{"formula": "CsNaHfSe3", "sg": "Cmcm", "xc": "r²SCAN+rVV10", "average volume per atom [Å³ per atom]": 31.8}
{"formula": "CuGa2LiTe4", "sg": "I-4, tetragonal", "xc": "the Wannier-Mott model (on r²SCAN's masses and permittivity)", "Wannier exciton Bohr radius aX [Å]": 47.6, "exciton binding energy Eb (Wannier–Mott model) [eV]": 0.017}
{"formula": "In11Sr3", "sg": "Immm, orthorhombic", "xc": "r²SCAN, from the optical spectrum", "plasma frequency of the Drude term [eV]": 4.35}
{"formula": "MoO6W", "sg": "R3, rhombohedral", "xc": "r²SCAN+rVV10", "average volume per atom [Å³ per atom]": 12.8}
{"formula": "B2Ge2Li2O10Ti", "sg": "C2, monoclinic", "xc": "DFT (r2SCAN)", "average volume per atom [Å³ per atom]": 11.2}
{"formula": "Al2HfO5", "sg": "P2/m, monoclinic", "xc": "hybrid DFT (HSE06)", "computed bandgap energy [eV]": 4.95}
{"formula": "GaSe", "sg": "C2/m, monoclinic", "xc": "r²SCAN+rVV10", "crystal density [g/cm3]": 4.70, "decomposition energy ΔEd (compound minus competing phases) [meV atom⁻¹]": 28, "cohesive energy of the solid [eV atom⁻¹]": 3.52, "lab value": "GaSe (hexagonal, P63/mmc): density 5.03 g/cm³"}
{"formula": "AlF6LiNa2", "sg": "Pnma, orthorhombic", "xc": "r²SCAN+rVV10", "computed bandgap energy [eV]": 7.75}
{"formula": "Zn(OH)2", "sg": "P-3m1", "xc": "DFT (r2SCAN)", "average volume per atom [Å³ per atom]": 8.1, "lab value": "Zn(OH)2 (P212121): volume 10.66 Å³/atom (120 K, diffraction)"}
{"formula": "Li2O3Si", "sg": "Cmc21, orthorhombic", "xc": "DFT (r2SCAN)", "electron DOS mass [m_0]": 0.56, "electron effective mass in the lightest direction [m_0]": 0.52, "electron effective mass in the heaviest direction [m_0]": 0.63, "splitting between the lowest and next conduction bands at the conduction band minimum [eV]": 3.50, "density of states effective mass of holes mdh [m_0]": 4.78, "minimum eigenvalue of the hole effective-mass tensor [m_0]": 2.18}
{"formula": "CsCl-type LuPd", "xc": "DFT (PBEsol)", "enthalpy of formation [eV atom⁻¹]": -0.91}
{"formula": "Be2F6Sn", "sg": "C2, monoclinic", "xc": "r²SCAN+rVV10", "remark": "without LO-TO splitting", "highest optical phonon frequency at Γ [cm⁻¹]": 877}
{"formula": "CsNaP2Sn2", "sg": "P-3m1, trigonal", "xc": "optB88-vdW", "magnetic moment [Bohr magnetons per atom]": 0.00}
{"formula": "ScTiC2", "sg": "R-3m", "xc": "DFT (r2SCAN)", "average volume per atom [Å³ per atom]": 11.3}
{"formula": "NbO2", "sg": "I41/amd", "xc": "DFT (r2SCAN)", "lowest plasma energy ħω_p over all polarisations [eV]": 2.01, "solar absorptivity of a planar surface [%]": 39, "light transmittance τv of a layer of thickness 200 nm under daylight illumination [%]": 0.0}
{"formula": "Ba4Mo5O15", "sg": "P4/m, tetragonal", "xc": "DFT (r2SCAN)", "magnetic moment [Bohr magnetons per atom]": 0.00}
{"formula": "Ba2O6TeZn", "sg": "R-3m, rhombohedral", "xc": "hybrid DFT (HSE06)", "enthalpy of formation [eV atom⁻¹]": -2.03}
{"formula": "B2Rh3Tm", "sg": "P6/mmm, hexagonal", "xc": "DFT (r2SCAN)", "orientationally averaged coefficient of linear thermal expansion αL at 300 K from fully quasiharmonic r²SCAN calculations [ppm/K]": 10.8}
{"formula": "Cd7Rh4Sc5", "sg": "P4/mmm, tetragonal", "xc": "DFT (r2SCAN)", "enthalpy of formation [eV atom⁻¹]": -0.57}
{"formula": "NaO3RbSi", "sg": "Aea2, orthorhombic", "xc": "DFT (r2SCAN)", "max. k_t² [%]": 6.0, "largest d33 over all crystal orientations [pC/N]": 10.3, "maximum longitudinal piezoelectric stress coefficient [C/m²]": 0.55, "max. clamped-film piezoelectric constant e31,f [C/m²]": 0.20, "maximum longitudinal piezoelectric voltage coefficient [mV m/N]": 128.0, "largest ratio of the squared effective piezoelectric coefficient e31,f to the absolute permittivity [GPa]": 0.7}
{"formula": "BiCdTl3", "sg": "I4mm, tetragonal", "xc": "PBEsol, at 300 K with vibrations", "mean atomic volume at T = 300 K from the PBEsol functional with lattice vibrations [Å³ per atom]": 28.79}
{"formula": "F6SbTl", "sg": "R-3, rhombohedral", "xc": "DFT (r2SCAN)", "magnetic moment [Bohr magnetons per atom]": 0.00}
{"formula": "Cs2HgCl4", "sg": "Pnma", "xc": "r²SCAN+rVV10", "crystal density [g/cm3]": 4.19, "decomposition energy ΔEd (compound minus competing phases) [meV atom⁻¹]": 17, "cohesive energy of the solid [eV atom⁻¹]": 2.81}
{"formula": "CaCl6Pb2", "sg": "I4/mmm, tetragonal", "xc": "r²SCAN+rVV10", "computed bandgap energy [eV]": 3.82}